DFT results

Calculations on Nb4V3WAl4 (P2/m, monoclinic) with MACE-MPA-0 (machine-learned potential) yield a bulk modulus of 140 GPa.
Calculations on 1T-tantalum disulfide with LDA (remark: without LO-TO splitting) yield a top optical phonon of 380 cm-1. Measurements on TaS2 (2H, P63/mmc) find a highest zone-centre phonon of 404 cm⁻¹ (single crystal, 300 K, Raman spectroscopy).
With PBEsol, we obtain for Pb3HgSTe3 (R3m) an energy of formation of -0.3 eV/atom.
With rVV10, we obtain for ordered MgBr0.5I1.5 (Pm, monoclinic) (+1.5% axial strain in the [010] direction) a volume of 33 Å³/atom.